When AgMgBi (F-43m, #216) (pressure: 3 GPa) is calculated with DFT (PBEsol), the volume is 23.3 A^3/atom.
We ran hybrid DFT (HSE06) on CsLiI<sub>2</sub> (P4/nmm, #129) (+1.5% axial strain in the [001] direction) and found that its computed lowest direct band-gap energy E<sub>dir</sub> is 4.999 eV.
We ran SCAN+rVV10 on Ba<sub>2</sub>NaIn (Fm-3m, #225) and found that its volume is 40.8 A^3/atom.
When TiV<sub>5</sub> (P-3m1, #164) is calculated with DFT (r2SCAN), the computed electronic band gap is 0.00 eV.
We ran DFT (r2SCAN) on Nb<sub>4</sub>TaMo<sub>3</sub> (P4/mmm, #123) and found that its ρ(300 K) is 9.6 μΩ cm.
We ran hybrid DFT (HSE06) on Y<sub>3</sub>Pt<sub>2</sub>Zn (P4/mmm, #123) (in the Y<sub>3</sub>Co<sub>2</sub>Zn lattice) (remark: without LO-TO splitting) and found that its maximum zone-center phonon frequency (no LO-TO splitting) is 193 cm^-1.
When InAl<sub>2</sub>NAs<sub>2</sub> (Cm, #8) (pressure: 12 GPa) is calculated with DFT (PBEsol), the volume is 17.2 A^3/atom.
When Ta<sub>4</sub>GaSi (I422, #97) is calculated with DFT (PBEsol), the elastic tensor component C<sub>33</sub> is 353.7 GPa, the elastic tensor component C<sub>44</sub> is 153.4 GPa, the direction-averaged Drude plasma frequency is 3.704 eV, the ω<sub>p</sub> (basal plane) is 2.827 eV, the Drude plasma frequency for light polarized along c is 5.017 eV and the (ρλ)_avg over directions is 14.94 10⁻¹⁶ Ω m².
We ran hybrid DFT (HSE06) on SrMg2SnSi (I4mm) and found that its computed electronic band gap is 0.00 eV.
When CdHg<sub>5</sub>Te<sub>6</sub> (P3m1, #156) (-1.6% axial strain in the [0001] direction) is calculated with DFT (r2SCAN), the volume is 35.2 A^3/atom.
When YTeF (C2/m, #12) is calculated with DFT (PBEsol), the volume is 23.6 A^3/atom.
When Au<sub>3</sub>In (Pm-3m, #221) is calculated with DFT (LDA), the DOS within ~0.2 eV of E<sub>F</sub> is 0.326 states/eV per atom and the avg. Fermi velocity v<sub>F</sub> is 11.25 10⁵ m/s.
We ran DFT (LDA) on TiIrPtAu (Pmmm, #47) and found that its DOS within ~0.2 eV of E<sub>F</sub> is 0.427 states/eV per atom and its avg. Fermi velocity v<sub>F</sub> is 2.796 10⁵ m/s.
We ran DFT (PBEsol) on LaNi2As2 (I4/mmm) (-0.75% biaxial strain in the (001) plane) (remark: without LO-TO splitting) and found that its maximum zone-center phonon frequency (no LO-TO splitting) is 251 cm^-1.
We ran DFT (r2SCAN) on Pt<sub>2</sub>AuCu (P4/mmm, #123) (in the Ni<sub>2</sub>AuCu lattice) and found that its lowest optical-branch frequency at the BZ center (negative for an imaginary mode) is 151.7 cm^-1.
When Na<sub>2</sub>CdGeSe<sub>4</sub> (I-42m, #121) is calculated with DFT (PBEsol), the effective mass of electrons is 0.37 m0.
We ran DFT (PBEsol) on In<sub>2</sub>Ga<sub>3</sub>As<sub>2</sub>Sb<sub>3</sub> (R3m, #160) and found that its lowest optical-branch frequency at the BZ center (negative for an imaginary mode) is 28.05 cm^-1.
When WIrCu (P4/nmm) is calculated with DFT (r2SCAN), the density ρ is 17.47 g/cm3, the mean nearest-neighbour (NN) spacing is 2.594 Å, the a-axis lattice constant is 2.776 Å, the cell length c is 10.84 Å and the mean bond length between the W site and its 12 nearest neighbours is 2.794 Å.
We ran M06-SX on MgHgSe<sub>2</sub> (P4/mmm, #123) and found that its computed electronic band gap is 0.00 eV.
When TaAu<sub>3</sub>Al<sub>2</sub> (P4/mmm, #123) is calculated with DFT (r2SCAN), the DOS within ~0.2 eV of E<sub>F</sub> is 0.293 states/eV per atom, the direction-averaged Drude plasma frequency is 6.041 eV, the ω<sub>p</sub> (basal plane) is 6.341 eV, the Drude plasma frequency for light polarized along c is 5.391 eV, the (ρλ)_avg over directions is 11.72 10⁻¹⁶ Ω m² and the in-plane ρ<sub>0</sub> × λ (⊥ c) is 10.82 10⁻¹⁶ Ω m².
When LuCdPO (R-3m, #166) is calculated with r2SCAN+D3(BJ)-ATM (remark: without LO-TO splitting), the maximum zone-center phonon frequency (no LO-TO splitting) is 501 cm^-1.
We ran DFT (r2SCAN) on AuFeI<sub>4</sub> (I-4, #82) (remark: not the ground state) and found that its lowest optical-branch frequency at the BZ center (negative for an imaginary mode) is 22.67 cm^-1.
We ran DFT (PBEsol) on CsRbLi<sub>2</sub>Mg<sub>2</sub>O<sub>4</sub> (Cm, #8) and found that its formation energy is -1.94 eV per atom.
We ran DFT (PBEsol) on Sr<sub>2</sub>ZnCdO<sub>2</sub>S<sub>2</sub> (Cm, #8) and found that its effective mass of electrons is 0.26 m0.
We ran rVV10 on 3R-MoS2 (R3m) and found that its lowest optical-branch frequency at the BZ center (negative for an imaginary mode) is 269.6 cm^-1, its Tr(κ<sub>L</sub>)/3 at 300 K is 54.35 W/m-K, its κ<sub>L</sub> perpendicular to c at 300 K is 79.57 W/m-K, its lattice thermal conductivity in the c direction at 300 K is 3.918 W/m-K and its isotropic average of the lattice thermal conductivity tensor at 300 K in the absence of isotopic disorder is 63.61 W/m-K. Experimentally, MoS2 (P63/mmc) has a thermal conductivity of 52 W/(m K) (298 K, few-layer), a thermal conductivity of 50 W/(m K) (in the basal plane, bulk) and a thermal conductivity of 3.5 W/(m K) (along c, 295 K, picosecond transient thermoreflectance).
We ran mBJ on Ba2HfPtO6 (Fm-3m) (remark: doubtful) and found that its hole effective mass m<sub>h</sub>* harmonically averaged over directions is 2.308 m0.
When MgZnPb2As4 (I-4) is calculated with DFT (LDA), the volume is 27.4 A^3/atom.
We ran WC on Y<sub>2</sub>ScAg<sub>3</sub> (P4/mmm, #123) (in the Y<sub>2</sub>ScCu<sub>3</sub> lattice) and found that its DOS within ~0.2 eV of E<sub>F</sub> is 0.708 states/eV per atom.
When Li<sub>2</sub>PtO<sub>2</sub> (Immm, #71) is calculated with r2SCAN+rVV10, the computed lowest direct band-gap energy E<sub>dir</sub> is 2.461 eV.
When MgPd<sub>2</sub>Cu (Fm-3m, #225) is calculated with DFT (LDA) (remark: without LO-TO splitting), the maximum zone-center phonon frequency (no LO-TO splitting) is 304 cm^-1.
We ran r2SCAN+rVV10 on NiPt<sub>3</sub> (Pmmm, #47) and found that its magnetization M is 0.52 μB/atom.
We ran mBEEF on LaZrB<sub>4</sub> (P6/mmm, #191) and found that its volume is 11.7 A^3/atom.